Calculated properties

- Zn3HgS4 (Pm), at p = 3 GPa: DFT (PBEsol) lowest zone-center optical phonon frequency (negative if imaginary) 22.86 cm^-1
- Al2CuTi (Imm2), +3% strain applied along the [010] axis: DFT (PBE) (remark: doubtful) mean strain normal to the load axis -0.750 %
- Cu3InO2 (P2), (001) in-plane biaxial strain of +2.4%: DFT-LDA E_strained − E_unstrained 0.611 meV per atom, average in-plane normal stress (+ tensile, − compressive) 0.324 GPa
- B4AlNP4 (R3m): PBEsol0 calculated min. direct gap 3.485 eV
- Fe7W (Im-3m): EAM (force field) K0 205 GPa
- GaInCu2O4 (P2/m): HSE06+D3(BJ) calculated min. direct gap 2.084 eV
- SnNbS4, nanosheet: DFT (PBEsol) a-axis lattice constant 3.478 angstrom, cell parameter along the b axis 6.418 angstrom, avg. NN distance rNN 2.484 angstrom, thickness between the outermost atoms 2.893 angstrom
- ZrHf3O8 (I-42m): SCAN calculated energy gap 4.97 eV
- Ni3FeLi2O8 (R-3m), +3% strain applied along the [0001] axis: DFT (PBEsol) (remark: doubtful) E_strained − E_unstrained 5.393 meV per atom, σ_uniaxial (tensile > 0) 6.629 GPa
- NaHSn2O5 (Cm): DFT (PBE) ΔEf -1.37 eV atom⁻¹
- TiSn3S8 (R-3m), +2.25% biaxial strain in the (0001) plane: DFT (PBEsol) E_strained − E_unstrained 5.519 meV per atom, average in-plane normal stress (+ tensile, − compressive) 1.781 GPa
- PbCu2PAs (P4mm), at p = 4 GPa: DFT (PBE) a-axis lattice constant 3.701 angstrom, cell parameter along the c axis 7.331 angstrom, ρ 7.279 g/cm³, avg. NN distance rNN 2.497 angstrom, minimum first-shell distance around P 2.383 angstrom, longest P–X distance (X = first-shell neighbor) 2.383 angstrom
- GaSc4N5 (C2/m), (100) in-plane biaxial strain of +1%: DFT (PBE) hole effective mass (harmonic mean over directions) 0.441 m_0, E_strained − E_unstrained 2.749 meV per atom, average in-plane normal stress (+ tensile, − compressive) 4.023 GPa
- NaMgP (P63mc): PET-MAD-S 1.6 (machine-learned potential) volume per atom 24.9 Å^3/atom
- L12 SnPt3 (Pm-3m), at p = 5 GPa: r2SCAN meta-GGA average DOS within approximately ±0.2 eV of the Fermi level 0.277 states/eV per atom, average electron speed at the Fermi level 3.330 10⁵ m/s, melting point 1495 K; vs expt.: SnPt3 (Pm-3m) at ambient pressure: melting point 1675 K (polycrystal, differential thermal analysis)
- ScAu2 (I4/mmm): DFT (PBEsol) average DOS within approximately ±0.2 eV of the Fermi level 0.341 states/eV per atom, average electron speed at the Fermi level 5.839 10⁵ m/s
- ZrSi2O6 (C222), at 2 GPa: HSE06@PBE calculated energy gap 6.82 eV
- MgSiO3 (C2/m), ε_biax = +3% in the (100) plane, all other strains zero: MACE-MPA-0 (machine-learned potential) E_strained − E_unstrained 22.48 meV per atom, average in-plane normal stress (+ tensile, − compressive) 10.73 GPa
- PbSiGe2 (Pmm2), +0.8% strain applied along the [100] axis: DFT (PBEsol) calculated energy gap 0.00 eV
- Pt2GeSi (P21/m): DFT (PBEsol) a-axis lattice constant 5.655 angstrom, cell parameter along the b axis 3.645 angstrom, cell parameter along the c axis 6.037 angstrom, ρ 13.10 g/cm³, avg. NN distance rNN 2.441 angstrom, β (conventional cell) 90.31 °
- bcc Fe (Im-3m): EAM (force field) Voigt–Reuss–Hill shear modulus 81.78 GPa, isotropic Young's modulus in the Voigt–Reuss–Hill (VRH) scheme 212.6 GPa, elastic stiffness constant C11 242.0 GPa, elastic stiffness constant C12 144.9 GPa, elastic stiffness constant C44 116.0 GPa; vs expt.: shear modulus 81.4 GPa (α), Young's modulus 210 GPa (99% Fe), C11 237 GPa (α, bcc, single crystal, 298 K), C12 141 GPa (α, single crystal), C44 116 GPa (α, 298 K)
- GdAs2AlO6 (R3), at p = 7.5 GPa: PET-OMat-S (machine-learned potential) volume per atom 12.5 Å^3/atom
- TaNaO3 (R3c): HSE06 hybrid DFT calculated min. direct gap 4.165 eV; vs expt.: TaNaO3 (orthorhombic, Pnma): band gap 4.1 eV (direct)
- Cu2SeTe (P-6m2), +0.8% strain applied along the [0001] axis: DFT (PBE) volume per atom 19.1 Å^3/atom